According to DFT (PBE), the (100) surface of Zr2O2STe (P21) (17.4 Å film) has an E_vac − E_VBM of 5.2 eV.
At the DFT (r2SCAN) level, titanium replacing vanadium (site 2 of 2) in a sheet of Mo1 O8 V2 (1 in 6) (remark: doubtful) shows an E_vac − E_CBM of 8.6 eV.
According to DFT (PBE), the (001) surface plane of rutile HfO2 (P4_2/mnm, no. 136) (4.8 Å film) has an E_vac − E_VBM of 4.8 eV.
At the PBE+D3(BJ) level, wurtzite InP (P63mc) shows a calculated lowest direct bandgap of 0.495 eV. In the lab, InP (P63mc) shows a band gap of 1.42 eV (nanostructure, 300 K, photoluminescence).
According to DFT (PBE), the (010) surface plane of Al2 Ga1 In1 P4 (Cm, no. 8) (9.9 Å film) has an E_vac − E_CBM of 4.4 eV.
According to DFT (r2SCAN), a neutral Ni vacancy in C16 Zr2Ni (I4/mcm) (24-atom cell, Ni-rich) (remark: doubtful: it includes the strain energy of another functional's geometry) has a defect formation energy of 2.0 eV.
According to HSE03, the (100) surface plane of As2 Ga1 In2 Sb1 (Imm2, no. 44) (4.3 Å film) has an E_vac − E_VBM of 5.3 eV.
At the DFT (PBEsol) level, C6 Nb2 Ta3 W1 (P-62m, no. 189) shows a V/N of 11 Å³ per atom.